DFT results

Task: estimate the r2SCAN result for La2PdGe (Amm2).
Answer: density 7.077 g/cm³, mean NN distance 2.986 Å, unit-cell parameter a 4.435 Å, unit-cell parameter b 4.216 Å, length of lattice vector c 11.47 Å and average La-site bond length (13 nearest neighbors) 3.541 Å

Task: estimate the PBEsol result for BaLa (P$\bar{6}$m2).
Answer: density 5.429 g/cm³, mean NN distance 3.885 Å, unit-cell parameter a 3.885 Å, length of lattice vector c 6.465 Å and average La-site bond length (12 nearest neighbors) 3.910 Å

Task: estimate the r2SCAN result for Mg$_2$InSc$_3$Cu$_6$ (Immm).
Answer: density 5.870 g/cm³, mean NN distance 2.721 Å, unit-cell parameter a 4.487 Å, unit-cell parameter b 6.351 Å, length of lattice vector c 13.49 Å and mean nearest-neighbour (NN) distance of magnesium for a coordination number of 8 2.722 Å

Task: estimate the r2SCAN result for Cd4MgSeTe4 (R3m).
Answer: density 5.251 g/cm³, mean NN distance 2.772 Å, unit-cell parameter a 4.567 Å, length of lattice vector c 55.85 Å and average Mg-site bond length (4 nearest neighbors) 2.793 Å

Task: estimate the r2SCAN result for In2LaMg2YZn4 (C222, orthorhombic).
Answer: density 5.890 g/cm³, mean NN distance 2.710 Å, unit-cell parameter a 6.145 Å, unit-cell parameter b 11.51 Å, length of lattice vector c 6.120 Å and mean nearest-neighbour (NN) distance of lanthanum for a coordination number of 16 3.449 Å

Q: What does r2SCAN give for NiRhAl2 (P4/mmm)?
A: The density is 7.097 g/cm³, the mean NN distance is 2.540 Å, the unit-cell parameter a is 4.159 Å, the length of lattice vector c is 2.915 Å and the average Rh-site bond length (14 nearest neighbors) is 2.708 Å.

Task: estimate the PBEsol result for Sr$_2$ZrPbO$_6$ (R3).
Answer: density 6.652 g/cm³, mean NN distance 2.168 Å, unit-cell parameter a 5.875 Å, length of lattice vector c 14.27 Å and mean nearest-neighbour (NN) distance of strontium for a coordination number of 6 2.627 Å

Q: What does r2SCAN give for CdZnPbO$_4$ (Imma)?
A: The density is 7.907 g/cm³, the mean NN distance is 2.071 Å, the unit-cell parameter a is 6.284 Å, the unit-cell parameter b is 6.617 Å, the length of lattice vector c is 9.071 Å and the average Pb-site bond length (6 nearest neighbors) is 2.208 Å.

Task: estimate the r2SCAN result for LaTaO$_4$ (I4$_1$/amd).
Answer: density 6.417 g/cm³, mean NN distance 1.953 Å, unit-cell parameter a 7.591 Å, length of lattice vector c 6.896 Å and mean nearest-neighbour (NN) distance of tantalum for a coordination number of 4 1.855 Å

Q: What does r2SCAN give for SrCo$_2$As$_2$ (I4/mmm)?
A: The density is 6.525 g/cm³, the mean NN distance is 2.502 Å, the unit-cell parameter a is 3.986 Å, the length of lattice vector c is 11.38 Å and the average As-site bond length (4 nearest neighbors) is 2.307 Å.
When it is measured, a = 3.935, c = 11.83 Å.

Q: What does r2SCAN give for LuInB$_2$O$_6$ (R$\bar{3}$)?
A: The density is 6.217 g/cm³, the mean NN distance is 1.542 Å, the unit-cell parameter a is 4.876 Å, the length of lattice vector c is 15.86 Å and the average In-site bond length (6 nearest neighbors) is 2.174 Å.

Task: estimate the r2SCAN result for MoVN (P3m1).
Answer: density 7.822 g/cm³, mean NN distance 2.025 Å, unit-cell parameter a 2.951 Å, length of lattice vector c 4.530 Å and average Mo-site bond length (3 nearest neighbors) 2.126 Å

Task: estimate the HSE06 result for BaSr$_3$Sn$_2$S$_8$ (C2).
Answer: density 3.687 g/cm³, mean NN distance 2.554 Å, unit-cell parameter a 10.55 Å, unit-cell parameter b 7.262 Å, length of lattice vector c 10.51 Å and cell angle beta (conventional cell) 90.33 °

Q: What does r2SCAN give for ZnIn2S2TeSe (P1)?
A: The density is 4.866 g/cm³, the mean NN distance is 2.454 Å, the unit-cell parameter a is 5.679 Å, the unit-cell parameter b is 5.813 Å, the length of lattice vector c is 6.979 Å and the mean nearest-neighbour (NN) distance of selenium for a coordination number of 3 is 2.569 Å.

Q: What does r2SCAN give for ScTi2Ga4 (I4/mmm)?
A: The density is 5.950 g/cm³, the mean NN distance is 2.671 Å, the unit-cell parameter a is 6.572 Å, the length of lattice vector c is 5.422 Å and the average Sc-site bond length (4 nearest neighbors) is 2.795 Å.

Q: What does r2SCAN give for CaLu$_3$ (P$\bar{6}$m2)?
A: The density is 7.410 g/cm³, the mean NN distance is 3.416 Å, the unit-cell parameter a is 3.538 Å, the length of lattice vector c is 11.68 Å and the average Lu-site bond length (12 nearest neighbors) is 3.520 Å.